First-principles data

crystal & space group & case & functional & result & experiment \\
\hline
KLiS & P4/nmm & - & phonons at Γ and the response to a field (r2SCAN) & static dielectric constant used in AMSET 7.7; effective polar optical phonon energy 36 meV & - \\
monoclinic TlAsTe$_2$ & P2/c, #13 & - & r2SCAN meta-GGA & calculated electronic band gap 0.54 eV & TlAsTe2 (amorphous): optical gap 0.62 eV (300 K) \\
trigonal ZrCu$_2$P$_2$ & P-3m1, #164 & - & r2SCAN meta-GGA & V/N 15.4 Å3/atom & - \\
hexagonal Li$_2$Ba$_3$CuAs$_3$ & P-6m2, #187 & gap: HSE06, wavelength: 589, thickness: 500 & PBE with independent particles and HSE06's gap & independent-particle electronic dielectric constant 10.07 & - \\
cubic LiV$_2$Os & Fm-3m, #225 & - & r2SCAN meta-GGA & V/N 13.6 Å3/atom & - \\
tetragonal Rh$_2$PdH$_2$ & I4/mmm, #139 & - & r2SCAN meta-GGA & net magnetic moment μ 0.38 μB/atom & - \\
triclinic NbSe$_2$Br$_2$ & P-1, #2 & - & r2SCAN+rVV10 & V/N 26.1 Å3/atom & volume 26.08 Å³/atom (diffraction) \\
monoclinic Nd$_2$Ti$_3$O$_9$ & C2/m, #12 & - & r2SCAN meta-GGA & E$_f$ -3.52 eV atom⁻¹ & - \\
orthorhombic CsCuCdS$_2$ & C222$_1$, #20 & - & r2SCAN+rVV10 & V/N 26.0 Å3/atom & - \\
rhombohedral Nb$_2$CdC & R-3m, #166 & - & PBEsol with the coupling to phonons & Sommerfeld constant γ 6.98 mJ/(mol K²) & - \\
trigonal Li$_2$MgSe$_2$ & P-3m1, #164 & - & r2SCAN+rVV10 & net magnetic moment μ 0.00 μB/atom & - \\
NdTaO4 & P21/c & - & r2SCAN meta-GGA & ε$_{inf}$ 4.66; lowest zone-centre optical mode frequency 47 cm-1; ω$_{max}$(Γ) with LO–TO splitting 862 cm-1; mean wavenumber of the polar vibrational modes 124 cm-1 & NdTaO4 (M-type fergusonite, I2/a, C2/c): electronic permittivity 4.57 (ceramic, 300 K, infrared reflectivity fit) \\